formula	space group	case	expt.	theory	remark	result
WP	P-6m2	spin-orbit: if heavy	-	Ziman's formula (on r2SCAN's electron-phonon coupling, with PBEsol's spin-orbit correction)	-	d ln ρ<sub>e</sub>-ph/dT at room temperature (r2SCAN, SOC-corrected where applicable) 0.392 % per K
Ga<sub>8</sub>Sn<sub>3</sub>Te<sub>17</sub>	P4	-	-	r2SCAN+rVV10	-	formation energy per atom -0.3 eV atom⁻¹
Mn2Ru6N	P-3m1	-	-	r²SCAN	-	energy above the lowest-energy combination of other phases 42 meV/atom; D(E<sub>F</sub>) 0.69 per eV per atom
Cs<sub>2</sub>Li<sub>2</sub>HfO<sub>4</sub>	C2/m	temperature: 300	-	HSE	-	lattice thermal cond. κ<sub>latt</sub> ∥ c (T = 300 K, HSE06, Boltzmann eq.) 0.69 W m⁻¹ K⁻¹
Sn<sub>3</sub>AsTe<sub>2</sub>	P-3m1	-	-	r2SCAN+rVV10	-	formation energy per atom -0.2 eV atom⁻¹
Mn<sub>2</sub>GeN<sub>3</sub>	Cmc2<sub>1</sub>	double counting: fixed, bands: r2scan, kelvin: 600	-	r2SCAN+DMFT at 600 K with a fixed double counting, paramagnetic, with an assumed rate for phonons	-	DMFT resistivity at 600 K 401 μΩ cm; paramagnetic DMFT Seebeck coefficient at 600 K 18 μV/K
Ag2ZnGeTe4	I-4	temperature: 600, bands: hse06, carriers: electrons, doping: 19	-	strained cells' stresses (r2SCAN+rVV10)	-	longitudinal elastic modulus (AMSET input) 71 GPa
Ag3Hg	Pm-3m	-	-	the RPA on the rivals' mixture (on r2SCAN's orbitals)	-	RPA energy with respect to decomposition products -17 meV/atom
KZr<sub>11</sub>N<sub>12</sub>	P-3m1	-	-	r²SCAN	-	magnetic moment per atom 0.0 Bohr magnetons per atom
BaCu2Se2	I4/mmm	-	-	DD-r2SCANH with spin-orbit coupling	-	DD-r2SCANH minimum direct gap minus fundamental gap 0.00 eV
HfSeS<sub>2</sub>	P2<sub>1</sub>/m	-	-	r2SCAN+rVV10	-	calculated electronic band gap 1.0 eV
ZrNb<sub>5</sub>In<sub>2</sub>	P-4m2	-	-	r2SCAN+rVV10	-	volume per atom 19 A^3/atom
LiTb<sub>2</sub>Ni<sub>6</sub>Al<sub>7</sub>Si<sub>2</sub>	Cmmm	-	-	r²SCAN	-	300 K resistivity of 8-nm-wide square nanowires calculated with the r²SCAN functional 13.8 μΩ cm
BaAu<sub>6</sub>In<sub>4</sub>	P-6	-	-	Eliashberg theory (on r2SCAN's linear response, with PBEsol's spin-orbit correction)	-	coherence length ξ of the defect-free superconductor 127 nm; λ × mean-squared phonon energy from r2SCAN (SOC correction included, if any) 52 meV²; logarithmic average phonon frequency ω<sub>log</sub> in r2SCAN, including any spin-orbit correction 5.3 meV
NaAuGa2Te4	I-4	(110) surface	-	r2SCAN+rVV10	-	surface energy γ 0.3 J/m²
LiCr(TeO<sub>3</sub>)<sub>2</sub>	P2<sub>1</sub>	-	-	r2SCAN+U	-	incompressibility 54 GPa
NaAgCu<sub>2</sub>O<sub>4</sub>	P-1	-	-	r2SCAN+U	-	formation energy per atom -0.8 eV atom⁻¹
HgZnGeTe<sub>4</sub>	I-4	temperature: 600, bands: hse06, carriers: electrons, doping: 19	-	AMSET without the carriers' screening of phonons (r2SCAN's bands fitted to HSE06's, with spin-orbit coupling)	-	n-type carrier mobility at 600 K computed with AMSET 76 cm2/V·s; electron mobility μ<sub>e</sub> at 600 K along the second-highest-mobility axis (AMSET) 76 cm2/V·s; fraction of electron scattering due to polar phonons in the pure crystal at 600 K 90 %; Fröhlich scattering rate for electrons in the pristine material at 600 K 64.8 per ps; AMSET-calculated mobility at 600 K for an electron concentration of 10¹⁹ cm⁻³ 61 cm2/V·s; σ (AMSET, n<sub>e</sub> = 10¹⁹ cm⁻³, T = 600 K) 97 S/cm
La<sub>2</sub>Cu<sub>2</sub>O<sub>5</sub>	Pbam	-	-	r2SCAN+U	-	density ρ 7.17 g/cm^3; energy above the lowest-energy combination of other phases 18 meV/atom
Mg3Zn5O8	P3m1	temperature: 300	-	Boltzmann equation in PET-MAD, on a structure that the potential relaxed and DFT didn't	-	orientationally averaged κ<sub>ph</sub> at room temperature from the BTE with MLIP force constants 29.78 W m⁻¹ K⁻¹; MLIP-BTE lattice thermal conductivity κ<sub>L</sub> in the best-conducting direction at room temperature 36.84 W m⁻¹ K⁻¹; phonon thermal conductivity κ<sub>ph</sub> in the direction where it is lowest, from the Boltzmann equation with an ML potential at room temperature 15.68 W m⁻¹ K⁻¹; max/min LTC anisotropy at room temperature (MLIP-BTE) 2.35; direction-averaged LTC in the isotopically pure limit at room temperature (MLP-based phonon BTE) 32.65 W m⁻¹ K⁻¹; mean relative phonon linewidth at room temperature (BTE, machine-learning potential) 0.70 %
tetragonal garnet CaGeO<sub>3</sub>	-	-	CaGeO3 (Pnma): volume 10.32 Å³/atom (diffraction)	r2SCAN, at 300 K with vibrations	-	equilibrium volume at room temperature (r2SCAN + phonons) 12.26 A^3/atom
YAsS	Pnma	-	-	r²SCAN	-	density ρ 5.13 g/cm^3; cohesion energy 5.01 eV atom⁻¹
BiO<sub>2</sub>F	P4/mmm	-	-	r²SCAN	the magnetic order is undecided	magnetic moment per atom 0.1 Bohr magnetons per atom
MnRhZr2Te2	P-4m2	-	-	HSE06, on the structure from r2SCAN+rVV10, of the electrons alone, at long wavelengths	-	HSE06 birefringence 0.042; HSE06 refractive index 4.219